First-principles data

Within r2SCANh, neutral Cd_i in MgCdSSe (space group Cm) (36-atom supercell) (remark: doubtful) is found to have a calculated largest energy gap near the Fermi level of 1.392 eV.
Within DD-PBE0, Ag2PbSnCl6 (space group R3) is found to have a calculated largest energy gap near the Fermi level of 4.581 eV and a calculated energy gap between occupied and unoccupied states of 4.581 eV.
KNiIrCl6 (space group P312) was studied in GGA-PBEsol, where its calculated largest energy gap near the Fermi level equals 1.004 eV and its calculated energy gap between occupied and unoccupied states equals 1.004 eV.
Ag2B2S3Se (space group C2) was studied in DSH, where its calculated largest energy gap near the Fermi level equals 2.998 eV and its calculated energy gap between occupied and unoccupied states equals 2.998 eV.
O_F (site 1 of 2) in Li5HF4 (space group R-3m) (1-in-16 replacement) was studied in r2SCAN+D3(BJ), where its calculated largest energy gap near the Fermi level equals 5.692 eV and its calculated energy gap between occupied and unoccupied states equals 0.108 eV.
Within PBE0, Ca5Ge3O11 (space group P-1) is found to have a calculated largest energy gap near the Fermi level of 5.930 eV and a calculated energy gap between occupied and unoccupied states of 5.930 eV.
A neutral Cs vacancy in CsLiMgS2 (space group I-4m2) (25-atom cell) was studied in DSH, where its calculated largest energy gap near the Fermi level equals 4.367 eV, its calculated energy gap between occupied and unoccupied states equals 1.076 eV, its net spin magnetization integrated over the cell equals 1 μB and its largest local magnetic moment (spin contribution) equals 0.189 μB.
MgVO3 (space group Cmcm) was studied in AM05 (remark: doubtful), where its calculated largest energy gap near the Fermi level equals 2.535 eV.
Within GW (G₀W₀@r2SCAN), O_Cl in rorisite (CaFCl) (+1.2% biaxial strain in the (001) plane, 1/8 doping) (remark: doubtful) is found to have a calculated largest energy gap near the Fermi level of 5.226 eV.
Within HSE, neutral v_O (site 3 of 3) in NiSiO3 (space group C2/c) (40-atom supercell) is found to have a calculated largest energy gap near the Fermi level of 4.132 eV, a calculated energy gap between occupied and unoccupied states of 4.132 eV, a net spin magnetization integrated over the cell of 16 μB and a largest local magnetic moment (spin contribution) of 1.770 μB.
As substituting for Se (next to 4 Zn) in CdZn3Se2Te2 (space group Pmm2) (1 in 8) was studied in optB86b-vdW, where its calculated largest energy gap near the Fermi level equals 0.712 eV and its calculated energy gap between occupied and unoccupied states equals 0.000 eV.
Within TASK, K2AgVSe4 (space group Fddd) is found to have a calculated largest energy gap near the Fermi level of 1.536 eV and a calculated energy gap between occupied and unoccupied states of 1.536 eV.
Within HSE, a neutral Al-on-Fe antisite in La2FeAlO6 (space group R-3) (40-atom cell) (remark: not the ground state) is found to have a calculated largest energy gap near the Fermi level of 3.704 eV, a calculated energy gap between occupied and unoccupied states of 3.704 eV, a net spin magnetization integrated over the cell of 15 μB and a largest local magnetic moment (spin contribution) of 4.162 μB.
MgLa2GeO6 (space group R-3) was studied in HSE, where its calculated largest energy gap near the Fermi level equals 6.102 eV and its calculated energy gap between occupied and unoccupied states equals 6.102 eV.
A neutral Cu interstitial in LaMnSbO6 (space group P312) (27-atom cell) was studied in HSE (remark: doubtful: the run may have ended in a false, metastable or unconverged electronic or spin state), where its calculated largest energy gap near the Fermi level equals 1.029 eV, its calculated energy gap between occupied and unoccupied states equals 1.029 eV, its net spin magnetization integrated over the cell equals 8 μB and its largest local magnetic moment (spin contribution) equals 2.771 μB.
Mg2CdZnS4 (space group P3m1) was studied in HSE, where its calculated largest energy gap near the Fermi level equals 2.899 eV and its calculated energy gap between occupied and unoccupied states equals 2.899 eV.
When undoped CdSiP2 (chalcopyrite, I-42d) is measured, the band gap is 2.2 eV (0 K). Within r²SCAN, Ga_Cd in CdSiP2 (space group I-42d) (25% Ga doping) is found to have a calculated largest energy gap near the Fermi level of 0.921 eV and a calculated energy gap between occupied and unoccupied states of 0.000 eV.
Within HSE, Sb_Te in a sheet of Ti2TeSe6 (1-in-5 replacement) (remark: doubtful) is found to have a calculated largest energy gap near the Fermi level of 0.558 eV and a calculated energy gap between occupied and unoccupied states of 0.000 eV.
Within PBEsol+U, neutral Ba_i in Ba2VPO7 (space group Cm) (33-atom supercell) is found to have a calculated largest energy gap near the Fermi level of 2.404 eV and a calculated energy gap between occupied and unoccupied states of 0.938 eV.
Within r2SCAN50, Sr3CaO4 (space group Pm-3m) is found to have a calculated largest energy gap near the Fermi level of 8.102 eV and a calculated energy gap between occupied and unoccupied states of 8.102 eV.
Cl_F (next to 2 Co) in Ag2CoAlF7 weberite (1-in-28 replacement) was studied in HISS, where its calculated largest energy gap near the Fermi level equals 4.464 eV, its calculated energy gap between occupied and unoccupied states equals 4.464 eV, its net spin magnetization integrated over the cell equals 12 μB and its largest local magnetic moment (spin contribution) equals 2.760 μB.
Within HSE, ReO2F3 (space group P21/c) is found to have a calculated largest energy gap near the Fermi level of 5.294 eV and a calculated energy gap between occupied and unoccupied states of 5.294 eV.
H_O (site 1 of 5) in NaBaScSi2O7 (space group P21/m) (1-in-14 replacement) was studied in HSE, where its calculated largest energy gap near the Fermi level equals 3.265 eV, its calculated energy gap between occupied and unoccupied states equals 2.253 eV, its net spin magnetization integrated over the cell equals 1 μB and its largest local magnetic moment (spin contribution) equals 0.101 μB.
As measured, undoped LaVO4 (monoclinic monazite, P21/c) has a band gap of 3.5 eV (powder). Ca substituting for La in LaVO4 (space group P21/c) (1 in 4) was studied in HSE, where its calculated largest energy gap near the Fermi level equals 4.138 eV, its calculated energy gap between occupied and unoccupied states equals 0.402 eV, its net spin magnetization integrated over the cell equals 1 μB and its largest local magnetic moment (spin contribution) equals 0.309 μB.